First-principles data

[HSE06] AsF₅Fr₂O [No. 107], P = 3 GPa: (V − V0)/V0 = -12.99 %
[HSE06+D3] GaIn₅Se₆ [No. 8], +2% biaxial strain parallel to (001), zero out-of-plane strain: average nearest-neighbour interatomic distance = 2.612 Å, minimum first-shell distance around Se = 2.481 Å, maximum distance from Se to its first-shell neighbors = 2.681 Å
[r2SCAN] As₃Ga₂K₂ [No. 14], +2.25% strain along [100], no Poisson relaxation: reciprocal of the direction-averaged inverse hole effective mass = 0.397 m0, E(ε) − E(0) = 3.043 meV per atom, uniaxial stress σ (positive in tension) = 1.614 GPa
[r2SCAN] FeTlO3 [R-3], +0.75% shear strain between [1-100] and [11-20]: R at 589 nm = 40.28 %, refractive index at a wavelength of 589 nm = 3.036, Im(ñ) at 589 nm = 2.011, refractive index at a wavelength of 193 nm = 1.362, Im(ñ) at 193 nm = 1.601
[PBEsol] ordered Cd₀.₂₅Zn₀.₇₅S [No. 121]: volume per atom = 20.4 Å3/atom
[r²SCANh] cinnabar (HgS) [P3221], +1.5% biaxial strain in the (11-20) plane: theoretical min. direct gap = 2.631 eV [measured: unstrained HgS (P3121): band gap 2.1 eV (red form)]
[HSE03] NiPd₂ [No. 139], FM: theoretical band gap = 0.00 eV
[r2SCAN] Al₄SSeSi₂ [No. 1] (remark: doubtful): reciprocal of the direction-averaged inverse hole effective mass = 0.471 m0
[HSE06] CdSeTe₄Zn₄ [No. 44]: enthalpy of formation = -0.65 eV atom⁻¹
[HISS] α-NiMoO4 [C2/m], +1.6% biaxial strain in the (001) plane: reciprocal of the direction-averaged inverse hole effective mass = 1.359 m0, largest single-site spin moment (m_max) = 1.778 μ_B [measured: unstrained NiMoO4 (C2/m): ordered moment 1.62 μB (for Ni, 1.5 K, neutron powder diffraction)]
[EAM (force field)] Pt5Cu [P-6m2]: stiffness matrix element C44 = 41.07 GPa, Hill-averaged Poisson ratio = 0.388, longitudinal acoustic velocity (polycrystalline average) = 3.893 km s⁻¹, shear sound speed (polycrystalline) = 1.664 km s⁻¹, Debye temperature from elastic constants = 230.1 K
[PBEsol] BeHg₄Se₃Te₂ [No. 44]: enthalpy of formation = -0.20 eV atom⁻¹
[WC] ordered Mo₀.₅W₀.₅Pt₂ [No. 12] (remark: doubtful: it includes the strain energy of another functional's geometry): enthalpy of formation = -0.37 eV atom⁻¹
[r²SCAN+rVV10] N-Nb₂O₅ [No. 12], (100)-plane biaxial strain: +3%: effective mass of electrons = 0.67 m0 [measured: unstrained Nb2O5 (phase not stated): electron mass 3 m_e (density-of-states)]
[r²SCAN+D3(BJ)] C28H12F4N4O2S2 [P-1], at 3 GPa (remark: doubtful: the cell isn't fully relaxed): volume per atom = 9.6 Å3/atom [measured: C28H12F4N4O2S2 (P-1) at ambient pressure: volume 11.58 Å³/atom (298 K, diffraction)]
[PBEsol] AsGdO₄ [No. 88]: ρ = 6.881 g/cm3, average nearest-neighbour interatomic distance = 1.817 Å, lattice parameter a = 5.033 Å, c = 11.29 Å, avg. NN distance at the As site (4 neighbors) = 1.709 Å
[HSE06+BSE] Li4CdN2 [C2/m], +2.4% biaxial strain in the (0001) plane, other dimensions held: lowest direct exciton binding energy = 0.268 eV
[BLYP] Ag₂AlMgSc₄ [No. 166]: N(E) within ~0.2 eV of EF = 1.147 states/eV per atom
[SCAN0] BeGeLiNaSe₄ [No. 82]: theoretical band gap = 3.95 eV
[HLE17] CaNbO₆V [No. 1]: absorption edge at α = 10 μm⁻¹ = 2.621 eV, R at 589 nm = 19.36 %, refractive index at a wavelength of 589 nm = 2.572, Im(ñ) at 589 nm = 0.000, refractive index at a wavelength of 193 nm = 1.660, Im(ñ) at 193 nm = 1.241
[PBEsol] Ag₂SeSnTe₃Zn [No. 8]: avg. NN distance at the Se site (4 neighbors) = 2.572 Å
[r2SCAN] CaF₆Tc [No. 148], (0001)-plane biaxial strain: -2% (remark: doubtful: the average over energy may be far from the value at the Fermi level itself, and can even change the other way): N(E) within ~0.2 eV of EF = 1.913 states/eV per atom
[r2SCAN] Ge₂LaRu₂Sr [No. 99]: volume per atom = 22.7 Å3/atom
[rev-vdW-DF2] Nb₃S₂Te₄ [No. 156], P = 4.5 GPa: volume per atom = 22.4 Å3/atom